DFT results

Calculations on Mn3TiO6 (space group R3) with DFT (r2SCAN) yield a computed band gap of 0.60 eV. Calculations on cinnabar mercury telluride with PW91 yield a computed smallest direct gap of 0.729 eV. Measurements on HgTe (zincblende, F-43m) find a band gap of 0.0 eV (298 K, zero-gap, direct). With DFT (PBEsol), we obtain for Al2GaPAs2 (space group P3m1) (ε_biax = -1.2% in the (0001) plane) a strain normal to the (0001) plane of 0.629 %. Calculations on ordered Si0.5Ge0.5 (space group R3m) (biaxially strained by +1% in the (0001) plane, cell otherwise fixed) with DFT (PBE) (remark: without LO-TO splitting) yield a highest zone-center phonon of 436 cm-1. When Si0.5Ge0.5 (diamond-type random alloy, Fd-3m) is measured, the highest zone-centre phonon is 490 cm⁻¹ (film, 300 K, Raman scattering). Calculations on fluorite-type barium chloride (uniaxial [001] strain of +1.5%) with HSE06@PBE yield a computed band gap of 6.67 eV. With r²SCAN+rVV10, we obtain for Sn2SiGe3 (space group P3m1) (remark: doubtful) a density of states within about 0.2 eV of the Fermi level of 0.026 states/eV per atom. Calculations on ordered Ga0.5Al0.5As0.5Sb0.5 (space group R3m) (uniaxial [0001] strain of -1%) with PET-OMat-S (machine-learned potential) (remark: without LO-TO splitting) yield a highest zone-center phonon of 314 cm-1. Calculations on w-boron nitride (uniaxial [11-20] strain of -3%) with DFT (PBE) yield a computed smallest direct gap of 8.003 eV. When BN (hexagonal (layered), P63/mmc) is measured, the smallest direct gap is 6.42 eV (film, 300 K, photocurrent excitation spectroscopy). With SevenNet-l3i5 (machine-learned potential), we obtain for ordered Hf0.5Ti0.5C (space group Pmmn) a lowest optical phonon at the zone centre (negative if imaginary) of 124.9 cm⁻¹. With DFT (PBEsol), we obtain for LaBiAl2O6 (space group P-3m1) a formation energy of -2.59 eV/atom. Calculations on InGaAl2Sb4 (space group P3m1) (P3m1 order with 30% unlike pairs) with DFT (PBEsol) yield an energy relative to the P3m1 order with 20% unlike pairs of -0.475 meV/atom. Calculations on niobium iron antimonide (NbFeSb) (space group F-43m) (shear strain of +6.75% between the [001] and [110] directions) with DFT (r2SCAN) yield a computed band gap of 0.65 eV. Experiment gives unstrained NbFeSb (F-43m) a band gap of 0.51 eV (at an unstated temperature, from high-temperature transport measurements). With DFT (PBE), we obtain for NiPtGeSi (space group P21) (uniaxial [100] strain of -1.5%) a computed band gap of 0.00 eV. Calculations on SnTiS4 (space group P-3m1) (ε_biax = +0.8% in the (0001) plane) with PBE+D3(BJ) yield an energy relative to the unstrained cell of 1.025 meV/atom and a mean in-plane stress, positive in tension of 1.275 GPa. With DFT (LDA), we obtain for TiFePt2Ni4 (space group Pmmm) (on the lattice of MnFePt2Ni4) a density of states within about 0.2 eV of the Fermi level of 0.688 states/eV per atom, a spin polarisation near the Fermi level of -30.86 % and a largest spin moment on one atom of 2.919 μB. With DFT (PBEsol), we obtain for ordered Mg0.5Zn0.5Si0.5Ge0.5O3 (space group R3) (ε_biax = +1.5% in the (0001) plane) a computed band gap of 3.07 eV. Calculations on elpasolite cesium silver bismuth chloride (ε_biax = -2.4% in the (111) plane) with DFT (PBE) yield a volume of 32.1 Å³/atom. When unstrained Cs2AgBiCl6 (Fm-3m) is measured, the volume is 31.43 Å³/atom (293 K, diffraction). Calculations on ordered InGa0.5Al0.5O3 (space group Cm) (ε_biax = +1% in the (001) plane) with DFT (LDA) yield a hole mass (harmonic mean over directions) of 3.075 m_e. Calculations on MgCdGe2O4 (space group R3m) with DFT (PBEsol) yield a density of 5.164 g/cm³, a mean distance to the nearest neighbour of 2.034 Å, a lattice constant a of 3.397 Å, a lattice constant c of 33.39 Å and a mean distance from the Ge site to its 4 nearest neighbours of 2.174 Å. Calculations on ordered AlP0.4As0.4Sb0.2 (space group Imm2) with HSE06+D3(BJ) yield a computed band gap of 1.56 eV. Calculations on CdSiNSb (space group P3m1) (uniaxial [1-100] strain of +1.5%) with MACE-MPA-0 (machine-learned potential) yield a volume of 21.8 Å³/atom. With SevenNet-l3i5+D3(BJ) (machine-learned potential), we obtain for ordered Cs0.5Na0.5O4I (space group R-3m) (remark: without LO-TO splitting) a highest zone-center phonon of 837 cm-1. Calculations on a 2D form of ordered In0.5Ga0.5Se (both in-plane lattice constants changed by +2.25%) with DFT (r2SCAN) yield an energy relative to the unstrained cell of 8.013 meV/atom and a mean in-plane stress, positive in tension of 1.721 N/m. With PET-MAD-S 1.6 (machine-learned potential), we obtain for W9Zr (space group P-6m2) a volume of 16.8 Å³/atom.